When BeCdGe₂P₄(110) surface in I4̄, no. 82 is calculated with r²SCAN, the surface energy is 0.85 J/m2.

When Rb₇Na₄Ce₄CuF₂₄ in P1, no. 1 is calculated with r2SCAN+U (remark: the magnetic order is undecided), the largest atomic moment is 0.93 μB, the magnetisation is 0.06 T and the lead of parallel spins over the best other order is 0.0 meV per magnetic atom.

We ran r²SCAN on WRh₂Zn in P4/mmm, no. 123 and found that its net magnetic moment is 0.00 μB/atom.

We ran r²SCAN on Mn₅Co₃ in Im3̄m, no. 229 and found that its bulk modulus is 150 GPa.

Measurements on Ca3Cu2Zn2P4 (P-3m1) find a volume of 18.71 Å³/atom (diffraction). When Ca₃Cu₂Zn₂P₄ in P3̄m1, no. 164 is calculated with r2SCAN+rVV10, the volume is 18.4 Å³/atom.

When ordered P₂Se₁.₅S₁.₅ in Pmc2₁, no. 26 is calculated with HSE06, the calculated band gap is 0.81 eV.

When the (001) surface of RbSbS3 in P21 is calculated with r2SCAN+rVV10, the ionization energy is 5.81 eV.

We ran r²SCAN on CoCr₂Se₄ in C2/m, no. 12 and found that its shear modulus is 42 GPa and its Young's modulus is 103 GPa.

When Sc₅MgGa₃(112̄2) surface in P6₃/mcm, no. 193 is calculated with r²SCAN, the surface energy is 1.37 J/m2.

We ran r2SCAN+D4 on 1T-zirconium ditelluride and found that its net magnetic moment is 0.00 μB/atom.

We ran r²SCAN on NiVO₄ in C2/c, no. 15 and found that its calculated band gap is 0.60 eV.

We ran the study of doping limits (r2SCAN+rVV10, against HSE06's band edges) on PtGeS in Pca2₁, no. 29 and found that its n-type doping limit below the conduction-band bottom is -0.80 eV and its p-type doping limit above the valence-band top is -0.44 eV.